Computed values

With r2SCAN, we obtain for Sr2AgSc2Ge2VO12 in C2/c a cell volume per atom of 14 A^3/atom.
With PBEsol, we obtain for Li$_4$C$_4$Bi in R$\bar{3}$m a cell volume per atom of 15 A^3/atom.
With r²SCAN+rVV10, we obtain for PbPtAc in P$\bar{6}$m2 a cell volume per atom of 27 A^3/atom.
Calculations on VHfLuB$_6$ in Pbam with HSE06 yield a cell volume per atom of 10 A^3/atom.
Calculations on (SF3)(BF4) in I23 with HSE06+D3 yield a cell volume per atom of 27 A^3/atom. As measured, (SF3)(BF4) (Pnma) has a volume of 13.77 Å³/atom (diffraction).